First-principles data

| Formula | Symmetry | System | Functional | Result | experiment |
|---|---|---|---|---|---|
| CeSn7O16 | P-42_1m | temperature: 300 | Boltzmann equation in PET-OMat, on a structure that the potential relaxed and DFT didn't | relative coherence contribution to the lattice thermal conductivity at 300 K (BTE, machine-learned potential) 11.65 %; MLIP-BTE ratio of four-phonon to total scattering for heat-conducting modes at T = 300 K 5.0 %; phonon mean-free-path at a normalised accumulated thermal conductivity of 0.5 at 300 K (Peierls–Boltzmann equation, ML interatomic potential) 22.7 nm; a-axis lattice thermal conductivity at 300 K (BTE, machine-learned potential) 8.55 W/(m K); lattice thermal conductivity along the b axis at 300 K from the Boltzmann transport equation with a machine-learning potential 8.55 W/(m K); c-axis lattice thermal conductivity at 300 K from the Boltzmann transport equation with a machine-learned potential 7.82 W/(m K) | - |
| SrAlSn | P63/mmc | - | DFT (r2SCAN) | bulk modulus 42 GPa | - |
| LiMgGa | Pnma | - | DFT (r2SCAN) | net magnetization 0.00 μB/atom | - |
| BeGeN2 | I-42d | - | hybrid DFT (HSE06) | calculated smallest direct gap 4.52 eV | BeGeN2 (Pmc21): band gap = 4.9 eV (powder, diffuse reflectance) |